First-principles data

antiperovskite Ca3PbO in Pm-3m; DFT-r2SCAN; volume: 22.6 Å³ per atom [observed: volume 22.77 Å³/atom (diffraction)]
LiBeP in P4/nmm; HSE06 with spin-orbit coupling where it matters, at 300 K; density-of-states mass of the holes in HSE06: 1.61 mₑ
Sr₅Al₅Sn in No. 187; DFT-r2SCAN; volume: 28.8 Å³ per atom
Dy₃Pd₂In₃ in No. 189; r2SCAN+rVV10; bulk modulus: 86 GPa
Ca₂BeN₂ in No. 14; DFT-r2SCAN; net magnetic moment: 0.00 μB per atom
Zn₂Ge₂As₃P in No. 5; DFT-r2SCAN; shear modulus: 47 GPa; Young's modulus: 115 GPa
InSCl in No. 14, temperature: 300; HSE06+D3; lattice thermal conductivity along c at 300 K by the Boltzmann equation in HSE06: 0.88 W/(m K)
Cu2InAlSe4 in I-4, (110) surface; DFT-r2SCAN; surface energy: 0.88 J/m²
CaTa2O6 in Pnma; DFT-r2SCAN; lattice thermal conductivity along a at 300 K by the Boltzmann equation in r2SCAN: 4.28 W/(m K); lattice thermal conductivity along b at 300 K by the Boltzmann equation in r2SCAN: 9.72 W/(m K); lattice thermal conductivity along c at 300 K by the Boltzmann equation in r2SCAN: 3.71 W/(m K); free path beyond which half of the heat is carried at 300 K by the Boltzmann equation in r2SCAN: 23.2 nm; mean lattice thermal conductivity with one isotope of each element at 300 K by the Boltzmann equation in r2SCAN: 5.95 W/(m K); share of the heat-carrying phonons' scattering that is by four-phonon collisions at 300 K by the Boltzmann equation in r2SCAN: 5.5 %
Ba₂W₃O₁₀ in No. 12; Boltzmann equation in r2SCAN+rVV10; share of the lattice thermal conductivity that is tunnelling between modes at 300 K by the Boltzmann equation in r2SCAN: 18.01 %; mean width of the phonons, as a share of their frequency, at 300 K by the Boltzmann equation in r2SCAN: 2.50 %
CaBPO5 in P3121; DFT-r2SCAN; shear modulus: 60 GPa; Young's modulus: 151 GPa
Ba₃AlAs₃ in No. 64; PBEsol, with HSE06's band energies; acoustic phonons' share of the electrons' resistance, to the nearest 5%: 0.00 %; momentum relaxation time of electrons: 15 fs; electron mobility from full matrix elements, along the best axis: 52 cm²/(V s); size of the Seebeck coefficient with 10¹⁸ electrons per cm³, by that model: 430 μV/K; electrons' density-of-states mass on HSE06's bands: 0.69 mₑ; weighted electron mobility, the mobility times the density-of-states mass to the power 3/2: 22 cm²/(V s)
Mg6Ge2Si in Immm; DFT-r2SCAN; net magnetic moment: 0.00 μB per atom
CaSi₇N₁₀ in No. 7; DFT-HSE06; theoretical least direct gap: 5.25 eV
RbCO2N4 in P-1; DFT-HSE06; net magnetic moment: 0.00 μB per atom
Ti₃Tc₂Sn in No. 123; r2SCAN, for the best-conducting or the mean polarisation (remark: above a zero of ε1 at 0.45 eV that is too damped to count); energy of the lowest plasmon for the best-conducting or the mean polarisation: 15.74 eV
TiTa3N4 in Pm-3m; DFT-r2SCAN; width of the clear window above the lowest plasmon: 0.00 eV; width of the hyperbolic range of photon energy: 0.00 eV; chroma C*: 3; lightness L*: 96; redness a*: -1; yellowness b*: 3
Zr₂Ag₃ in No. 129; DFT-r2SCAN; shear modulus: 46 GPa; Young's modulus: 123 GPa
SrBi₂O(BO₃)₂ in No. 176; G0W0 from r2SCAN (with r2SCAN's spin-orbit coupling added); theoretical least direct gap by G0W0 with spin-orbit coupling: 3.97 eV; theoretical excess of the least direct gap over the band gap by G0W0 with spin-orbit coupling: 0.00 eV
La₂ZnSb₄ (111) surface in No. 115; DFT-r2SCAN; work function: 3.72 eV
In3AlP4 in P-43m; G0W0 with spin-orbit coupling; theoretical band gap: 2.15 eV [observed: In3AlP4 (alloy, P63mc): band gap 2.05 eV (nanostructure, 300 K, cathodoluminescence)]
Na₂BaF₄ in No. 62, spin-restricted; DFT-r2SCAN; volume: 15.1 Å³ per atom
Zr3TaN2 in Cmcm; DFT-r2SCAN; density: 8.70 g/cm³; energy above competing phases: 83 meV/atom; cohesive energy: 7.03 eV/atom; states at Fermi level: 0.37 per eV per atom
YZr in Pbcm, (100) surface; DFT-r2SCAN; surface energy: 0.77 J/m²